Simulation summary

trirutile CoO₆Ta₂
functional: GW (G₀W₀@r2SCAN)
calculated least direct gap: 3.10 eV
calculated band gap with spin-orbit coupling: 3.06 eV
quasiparticle weight at valence top: 0.67
quasiparticle weight at conduction bottom: 0.79
experimental value: optical gap 3.22 eV (taking the gap as direct, at an unstated temperature, by diffuse reflectance, on a powder), band gap 3.22 eV (trirutile, powder, UV-Vis diffuse reflectance)

Ba2In2O5 (I-42m)
functional: HSE06
calculated least direct gap: 3.31 eV
calculated band gap with spin-orbit coupling: 3.01 eV
experimental value: Ba2In2O5 (Ima2): optical gap 2.94 eV (at an unstated temperature, by diffuse reflectance spectroscopy, on a polycrystal)

C3H4BrN3O3Pb (Pna21)
functional: HSE06
calculated least direct gap: 4.30 eV
calculated band gap with spin-orbit coupling: 4.20 eV
calculated least direct gap with spin-orbit coupling: 4.21 eV

FeNd₄OS₆ (P6₃mc)
functional: HSE06
remark: 4f levels left out
calculated least direct gap: 2.68 eV

Mn5(SO3)2(SO4)(OH)4·2H2O (P21/m)
functional: HSE06
calculated least direct gap: 4.81 eV

RbBeCrS3 (Cmcm)
functional: HSE06
calculated least direct gap: 2.41 eV

H₂I₂Ni (C2/m)
functional: HSE06
calculated least direct gap: 2.56 eV
calculated band gap with spin-orbit coupling: 2.36 eV

Ca₅F₂N₄Ti (Amm2)
functional: HSE06
calculated least direct gap: 2.86 eV
calculated band gap with spin-orbit coupling: 2.86 eV

Cs2IrAgH6 (P-3m1)
functional: HSE06
calculated least direct gap: 4.36 eV
calculated band gap with spin-orbit coupling: 4.13 eV
calculated least direct gap with spin-orbit coupling: 4.18 eV

Ca₂O₂Se₂Sn (C2/m)
functional: HSE06
calculated least direct gap: 2.52 eV
calculated band gap with spin-orbit coupling: 2.37 eV
calculated least direct gap with spin-orbit coupling: 2.51 eV

AsCsMgO₄ (R3̄)
functional: r2SCAN
calculated least direct gap: 4.61 eV

LaO₆RhTe (P3̄1c)
functional: HSE06
calculated least direct gap: 4.14 eV
calculated band gap with spin-orbit coupling: 4.07 eV
calculated least direct gap with spin-orbit coupling: 4.10 eV